Simulation summary

Task: estimate the DFT-PBEsol result for wurtzite-derived MgGeN₂.
Answer: volume per atom 11.8 Å³ per atom

Q: What does DFT-PBE give for ZnAl₂ [#164]?
A: The volume per atom is 15.8 Å³ per atom.

Task: estimate the revPBE result for Ba₂LaPO₆ [#225].
Answer: volume per atom 14.5 Å³ per atom

In experiments on GeO2 (P42/mnm), the volume is 9.26 Å³/atom (diffraction).
Task: estimate the WC result for GeO2 [P63/mmc].
Answer: volume per atom 21.6 Å³ per atom

Q: What does MACE-MPA-0 (machine-learned potential) give for MnFeNi₂ [#119]?
A: The volume per atom is 11.6 Å³ per atom.

Task: estimate the PET-OMat-S (machine-learned potential) result for Ge₄Si₃C [#156].
Answer: volume per atom 19.3 Å³ per atom

Q: What does DFT-PBE give for ZrSe₂ [#29]?
A: The volume per atom is 23.6 Å³ per atom.

Experimentally, InBr (Cmcm) has a volume of 32.67 Å³/atom (diffraction).
Task: estimate the PET-OMAD-S (machine-learned potential) result for InBr [#63].
Answer: volume per atom 30.4 Å³ per atom